Sb2S2Se (Immm, no. 71) was studied in r2SCAN0 (remark: doubtful), where its calculated band gap equals 0.8 eV. As measured, Sb2S2Se (alloy, Pnma) has a band gap of 1.42 eV (film, optical transmission).
Cs4Au2AsSb (Amm2, no. 38) was studied in r2SCAN0, where its calculated band gap equals 2.4 eV.
Within GGA-PBEsol, Ni2AgIn2 intermetallic (P3m1, no. 156) is found to have a calculated band gap of 0.0 eV.
Within MS0, Cs4Au2PBi (Amm2, no. 38) is found to have a calculated band gap of 1.3 eV.
hafnium titanium nickel silicide (HfTiNi2Si2) (R3m, no. 160) (-0.5% biaxial strain in the (0001) plane) was studied in DD-r2SCANH, where its calculated band gap equals 1.0 eV.
wurtzite carborundum (started as wurtzite) was studied in RS-DDH, where its calculated band gap equals 3.3 eV. Experimentally, it has a band gap of 3.2 eV (2H).
MgPb3S2Se2 (R-3m) was studied in DFT-LDA (remark: doubtful: the gap is so narrow that the bands may be crossed or inverted), where its calculated band gap equals 0.1 eV.
Within r²SCAN, Ni4In3Sn3Sb2 (R3m) is found to have a calculated band gap of 0.0 eV.